First-principles data

Within r2SCAN+D3(BJ), beta-gold monoselenide (+0.5% uniaxial deformation along [001]) is found to have a cell volume per atom of 23.5 Å3/atom. Experiment gives unstrained AuSe (C2/m) a volume of 23.02 Å³/atom (diffraction).
Ti2Ta3CN4 (space group No. 156) was studied in GGA-PBEsol, where its cell volume per atom equals 10.4 Å3/atom.
ordered Mg0.5Zn0.5O (space group No. 129) (-3% equibiaxial strain in (001)) was studied in PET-OMat-S (machine-learned potential), where its cell volume per atom equals 9.7 Å3/atom.
Si2CGe (space group No. 42) was studied in r²SCAN, where its cell volume per atom equals 16.4 Å3/atom.
NbH (space group Cccm) was studied in PET-MAD-S 1.6 (machine-learned potential), where its cell volume per atom equals 10.4 Å3/atom.
Within GGA-PBEsol, NiCrBaAs2 (space group No. 119) is found to have a cell volume per atom of 19.8 Å3/atom.
ZnRh3Ca2 (space group No. 166) was studied in r2SCAN+SOC, where its cell volume per atom equals 17.6 Å3/atom.
InLa3Ag2 (space group No. 123) was studied in GGA-PBEsol, where its cell volume per atom equals 27.4 Å3/atom.
SnPb2Se3 (space group No. 11) was studied in LDA, where its cell volume per atom equals 27.0 Å3/atom.
ordered Sr2Sb0.5As0.5 (space group No. 123) was studied in r²SCAN, where its cell volume per atom equals 37.0 Å3/atom.
SiAsS (space group No. 2) was studied in r2SCAN+D3(BJ), where its cell volume per atom equals 23.1 Å3/atom.
Within CHGNet 0.3.0 (machine-learned potential), AgLuRb2Cl6 (space group No. 225) is found to have a cell volume per atom of 30.0 Å3/atom.
ordered Ba0.5Ca0.5F2 (space group No. 36) was studied in PET-MAD-S 1.6 (machine-learned potential), where its cell volume per atom equals 17.6 Å3/atom.
Within PET-OMat-S (machine-learned potential), Al4Cu2RuIr (space group No. 156) is found to have a cell volume per atom of 14.7 Å3/atom.
Within HISS+SOC, ZnRuBa2N (space group No. 123) is found to have a cell volume per atom of 25.0 Å3/atom.
Within GGA-PBEsol, AlAg6 (space group No. 12) is found to have a cell volume per atom of 16.4 Å3/atom.
Cd5S3SeTe (space group No. 160) was studied in r2SCANh, where its cell volume per atom equals 27.7 Å3/atom.
V2CGe MAX phase was studied in r²SCAN, where its cell volume per atom equals 11.7 Å3/atom.
Within MACE-MPA-0 (machine-learned potential), AgY2Mg (space group No. 123) is found to have a cell volume per atom of 25.8 Å3/atom.
Cu2Co (space group No. 164) was studied in GGA-PBEsol, where its cell volume per atom equals 11.0 Å3/atom.
Within rVV10, AsPTe3 (space group No. 8) is found to have a cell volume per atom of 29.4 Å3/atom.
ZnCaBaCs2Se4 (space group No. 8) was studied in r²SCAN, where its cell volume per atom equals 36.6 Å3/atom.
Within MACE-MPA-0+D3(BJ) (machine-learned potential), GaInAsSb (space group No. 25) (-3% uniaxial deformation along [100]) is found to have a cell volume per atom of 28.2 Å3/atom.
InZnTiNb (space group No. 99) was studied in GGA-PBEsol, where its cell volume per atom equals 16.9 Å3/atom.
Within HSE, Nb6CN5 (space group Amm2) is found to have a cell volume per atom of 11.4 Å3/atom.
Ba3Sb2O8 (space group R-3m) was studied in PBEsol+D3, where its cell volume per atom equals 16.9 Å3/atom.
Within GGA-PBEsol, Au2Ba (space group No. 191) is found to have a cell volume per atom of 27.0 Å3/atom. As measured, it has a volume of 27.44 Å³/atom (diffraction).
Within GGA-PBEsol, Pt2Pd6Zr (space group No. 71) is found to have a cell volume per atom of 15.1 Å3/atom.
Al3Ga2BiAs6 (space group No. 156) was studied in r²SCAN, where its cell volume per atom equals 24.7 Å3/atom.
Within PET-OMAD-S (machine-learned potential), HfNb5Au2 (space group P-4m2) is found to have a cell volume per atom of 17.7 Å3/atom.
Within r²SCAN, Co2CaSi2 (space group No. 139) is found to have a cell volume per atom of 14.8 Å3/atom.
VRu2Si (space group Fm-3m) (at 10 GPa) was studied in LAK (remark: not the ground state), where its cell volume per atom equals 12.8 Å3/atom.